According to PBEsol, CaPd$_2$Al$_2$ in I4/mmm, no. 139 has a formation energy per atom of -0.75 eV atom⁻¹. According to r2SCAN, SrCu$_2$P$_4$ in I4/mmm, no. 139 has a formation energy per atom of -0.46 eV atom⁻¹. According to r²SCAN+rVV10, LuTe (lutetium monotelluride) in P$\bar{6}$m2, no. 187 has a highest magnetic moment on any atom of 0.28 μB, a μ$_{0M}$ of 0.17 T and a Fermi-level spin polarization magnitude of 31 %. At the PBEsol level, LiPtGaAl in F-43m shows a formation energy per atom of -0.73 eV atom⁻¹. According to r2SCAN, NaClO$_3$ (sodium chlorate) in R3m, no. 160 has a cell volume per atom of 14.5 Å^3/atom. As measured, NaClO3 (P21/c) has a volume of 14.67 Å³/atom (diffraction). According to r2SCAN, CaCu$_4$Al in Cmmm, no. 65 has a line resistivity at 8 nm linewidth and 300 K (square cross-section, r2SCAN) of 13.4 μΩ cm. At the r2SCAN level, Mg$_3$N$_2$ (trimagnesium dinitride) in R$\bar{3}$c, no. 167 shows a formation energy per atom of -0.87 eV atom⁻¹. When Mg3N2 (Ia-3) is measured, the formation enthalpy is -463.2 kJ/mol, or -0.9601 eV/atom (298 K). At the r²SCAN+rVV10 level, AsTe in R$\bar{3}$m, no. 166 shows a cell volume per atom of 25.3 Å^3/atom. According to r2SCAN, SrPbTi$_2$O$_6$ in Pmc2$_1$, no. 26 has a formation energy per atom of -2.99 eV atom⁻¹. At the HSE06 level, RbCdSb in P4/nmm, no. 129 shows a calculated E$_g$ of 0.14 eV. According to r²SCAN+rVV10, TiF$_2$ (titanium(II) fluoride) in P$\bar{3}$m1, no. 164 (no spin) has a cell volume per atom of 11.2 Å^3/atom. Measurements on TiF2 (Fm-3m) find a volume of 11.42 Å³/atom (diffraction). According to r2SCAN, Na2AgTaO4 in P2/c has a formation energy per atom of -2.11 eV atom⁻¹.